Simulation summary

We ran DFT (PBE) on an atomically thin sheet of PbGeCTe (-1% in-plane biaxial strain) (remark: doubtful) and found that its mean density of states in a window of roughly ±0.2 eV centred on E_F is 0.226 states/eV per atom. When KTiO3 (P4mm) is calculated with DFT (PBEsol), the mean density of states in a window of roughly ±0.2 eV centred on E_F is 0.519 states/eV per atom. When cubic Laves phase CaAl2 is calculated with DFT (PBEsol), the mean density of states in a window of roughly ±0.2 eV centred on E_F is 0.454 states/eV per atom. When SrMgO2 (Pnma) is calculated with DFT (PBEsol) (remark: doubtful: this method may have relaxed the cell to another structure than the given one), the hole effective mass m_h* harmonically averaged over directions is 0.985 m_0. We ran PBE0 on ordered Sn0.5Si0.5O2 (C2) and found that its calculated bandgap is 5.1 eV. We ran DFT (PBE) on MnFeAs (P4/nmm) and found that its a-axis length is 3.726 Å, its c is 5.833 Å, its density ρ is 7.618 g/cc and its average nearest-neighbor distance ⟨d_NN⟩ is 2.400 Å. When it is measured, a = 3.743, c = 5.995 Å (diffraction). When Pb3STe2 (I4/mmm) (-0.8% biaxial strain in the (001) plane) is calculated with HSE03, the calculated smallest valence-to-conduction band gap at the same k-point is 0.531 eV. When LiLaMo2O8 (I-4) (at p = 8 GPa) is calculated with DFT (PBEsol) (remark: doubtful), the average electron effective mass is 5.35 m_0. When Ca2AlTaO6 (P4/mmm) is calculated with vdW-DF-cx, the average volume per atom is 12 Å^3/atom. When LaAl4 (I4/mmm) is calculated with DFT (PBEsol) (remark: without LO-TO splitting), the top zone-centre optical mode is 380 cm⁻¹. We ran WC on TiNbMo2 (Imm2) and found that its mean density of states in a window of roughly ±0.2 eV centred on E_F is 0.836 states/eV per atom. We ran DFT (PBE) on YLaSiGeO7 (P1) (remark: doubtful) and found that its hole effective mass m_h* harmonically averaged over directions is 2.852 m_0. We ran MACE-MPA-0 (machine-learned potential) on hexagonal TaSi2 and found that its average volume per atom is 14 Å^3/atom. In experiments on it, the volume is 14.47 Å³/atom (diffraction). We ran r2SCAN meta-GGA on Na4NiTeO6 (P-1) and found that its calculated band gap on the k-point mesh, which may exceed the true gap (0 if below 0.1 eV) is 2.17 eV. When Ni2AlFe (P4/mmm) is calculated with DFT (PBE), the net magnetization is 0.8 μ_B/atom. We ran SevenNet-l3i5 (machine-learned potential) on Ba2TaTiO6 (Fm-3m) and found that its ΔH_f is -3.0 eV atom⁻¹. We ran MS2 on 2H delafossite CuAlO2 (remark: doubtful: it includes the strain energy of another functional's geometry) and found that its ΔH_f is -2.1 eV atom⁻¹. We ran HSE06@PBE on WHfSi2O8 (Imm2) (under biaxial strain of +2% in the (001) plane) and found that its calculated bandgap is 1.3 eV. When ordered Ga1.5Al0.5O3 (Cm) (under biaxial strain of +3% in the (001) plane) is calculated with DFT-LDA, the E_strained − E_unstrained is 18.99 meV atom⁻¹ and the mean in-plane stress σ_∥ (positive = tensile) is 10.01 GPa. When TiSi2O6 (C222) (at p = 2 GPa) is calculated with HSE06 hybrid DFT, the calculated smallest valence-to-conduction band gap at the same k-point is 6.222 eV. We ran PET-OMat-S+D3(BJ) (machine-learned potential) on wurtzite AlN and found that its average volume per atom is 10 Å^3/atom. Experimentally, it has a volume of 10.43 Å³/atom (diffraction). We ran DFT (PBE) on gamma-Li3AsO4 (under biaxial strain of -1.5% in the (001) plane) and found that its E_strained − E_unstrained is 2.515 meV atom⁻¹ and its mean in-plane stress σ_∥ (positive = tensile) is -2.159 GPa. When Y2Sc5InN8 (C222) is calculated with DFT (PBEsol), the hole effective mass m_h* harmonically averaged over directions is 0.365 m_0. We ran LAK on InWO3 (Pm-3m) (uniaxial strain ε = +0.75% along [001]) and found that its calculated bandgap is 0.0 eV. We ran r2SCAN meta-GGA on MnCuAlSn (P4mm) (+3.6% biaxial strain in the (001) plane) and found that its mean density of states in a window of roughly ±0.4 eV centred on E_F is 0.422 states/eV per atom and its largest on-site spin moment is 3.150 Bohr magnetons. When RuCoSi4 (R-3m) is calculated with SevenNet-l3i5 (machine-learned potential), the ΔH_f is -0.4 eV atom⁻¹. We ran DFT (PBE) on B1 HfC and found that its a-axis length is 4.652 Å, its density ρ is 12.57 g/cc and its average nearest-neighbor distance ⟨d_NN⟩ is 2.326 Å. Experimentally, HfC (Fm-3m) has a = 4.64 Å and a density of 12.67 g/cm³ (NaCl type, X-ray density). We ran DFT (PBEsol) on Ni4CdGe (P-6m2) and found that its ΔH_f is -0.1 eV atom⁻¹. When ordered InP0.5As0.5 (R3m) is calculated with DFT (PBE), the average volume per atom is 28 Å^3/atom. We ran GFN1-xTB (tight binding) on ordered Ga0.2Al0.8As (Cm) (remark: without LO-TO splitting) and found that its top zone-centre optical mode is 351 cm⁻¹. We ran PW91 on cotunnite-type CaH2 (Pnma) and found that its ΔH_f is -0.7 eV atom⁻¹. In the lab, it shows a formation enthalpy of -186.2 kJ/mol, or -0.6433 eV/atom (298 K). We ran PBE+D3(BJ) on ordered W0.5Mo0.5S2 (P-6m2) (at p = 4 GPa) and found that its a-axis length is 3.118 Å, its c is 11.65 Å, its density ρ is 6.907 g/cc, its average nearest-neighbor distance ⟨d_NN⟩ is 2.391 Å, its minimum first-shell distance around W is 2.395 Å and its longest W bond length in the first coordination shell is 2.395 Å.